How well do first-principles methods describe CsGdS2 (R-3m)?

Lattice constant a. Calculations give 4.081 Å with PBEsol. Measurements give 4.117 Å (293 K, diffraction) and 4.116 Å.

Lattice constant c. Calculations give 23.77 Å with PBEsol. Experiment gives 24.043 Å and 24.041 Å (293 K, diffraction).

Volume. Calculations give 29.29 Å³/atom with r2SCAN+rVV10, 30.15 Å³/atom with PET-OMat-S (machine-learned potential), 29.04 Å³/atom with MACE-MPA-0+D3(BJ) (machine-learned potential), 30.14 Å³/atom with PBE, 29.85 Å³/atom with r2SCAN, 28.58 Å³/atom with PBEsol and 29.87 Å³/atom with HSE06. Measurements give 29.41 Å³/atom (293 K, diffraction).